Simulation summary

According to DFT (r2SCAN), Li3CsO2 in #194 has an enthalpy of formation of -1.50 eV/atom.
At the DFT code (PBEsol) level, BN: monolayer hexagonal BN with 2 O added, and 1 B and 2 N removed, structure 0eb589 shows an E − E_start of 2.58 eV.
According to RPBE, the Pd3Au overlayer on Pd(111) (−2% strain, 20 °C) has an ε_d of -1.80 eV, an energy of the most favorable exchange with the second layer of 0.35 eV and an energy change upon adsorption of CO of -1.51 eV.
According to DFT (r2SCAN), Ir7Al in Fm-3m has an enthalpy of formation of -0.25 eV/atom.
At the DFT (r2SCAN) level, LuSr2SbO6 in #12 shows an atomic volume of 13.8 Å^3/atom.
According to DFT (r2SCAN), Hf3GeO8 in #121 has an atomic volume of 10.8 Å^3/atom.
According to r2SCAN+rVV10, Ag2CdI4 in I-4 has an atomic volume of 36.4 Å^3/atom.
According to r2SCAN+rVV10, against HSE06's band edges, a H interstitial in VTaO5 in #62 has a donor level of interstitial hydrogen below the conduction-band minimum of 0.41 eV and a deepest defect energy level (above the VBM or below the CBM, whichever is closer) of 0.41 eV.
According to r2SCAN+D4, ThTeClF in #11 has a density ρ of 6.98 g cm⁻³.
At the band alignment (HSE06, as a correction to r2SCAN+rVV10) level, the (001) face of Hg2P2Se6 in #15 shows a height of the HSE06 conduction band edge above the water reduction level at pH 7 of -0.22 eV, a HSE06 driving force for water oxidation at pH 7 of 0.90 eV and a lesser of the H₂ and O₂ evolution margins in neutral water at the lowest-energy facet with the HSE06 hybrid functional of -0.22 eV.
As measured, Mg2SiO4 (Imma) has a formation enthalpy of -2147 kJ/mol (powder, 298 K, drop-solution calorimetry). At the DFT (r2SCAN) level, wadsleyite (dimagnesium silicate) shows an enthalpy of formation of -3.04 eV/atom.
In experiments on ZnTa2O6 (Pbcn), the band gap is 4.36 eV. According to DFT (r2SCAN), zinc tantalate in #162 has a calculated bandgap energy of 3.75 eV.
At the VASP (PBEsol with hybrid band edges) level, MoS2 with 10^20.7 niobium dopant atoms per cubic centimetre, synthesized at 1100 °C with the anion share set to 0.7 shows a log₁₀ of the hole density in cm⁻³ of 20.70, an acceptor ionization energy of 0.177 eV and a supersaturation (μ − μ_sat) of 0.197 eV.
In experiments on SnS2 (P-3m1), the formation enthalpy is -36.7 kcal/mol, or -0.53 eV/atom (berndtite). At the rev-vdW-DF2 level, 2H-stannic sulfide in #164 shows an enthalpy of formation of -0.44 eV/atom.
At the PBEsol against the same mixture level, Ac3Au2Si2 in Immm (compare: mixture) shows an energy above the competing phase assemblage at the GGA-PBEsol level of 20 meV atom⁻¹.
According to DFT-PBE, Be2AuIr in #225 has a total magnetic moment per atom of 0.00 μ_B/atom.